First-principles data

With MS2, we obtain for alpha-NaFeO2-type HfSrN₂ an atomic volume of 14.1 Å³ per atom.

Calculations on cooperite (PtS) (under biaxial strain of -3% in the (100) plane) with PET-MAD-S 1.6 (machine-learned potential) yield an atomic volume of 18.0 Å³ per atom. As measured, unstrained PtS (P42/mmc) has a volume of 18.36 Å³/atom (diffraction).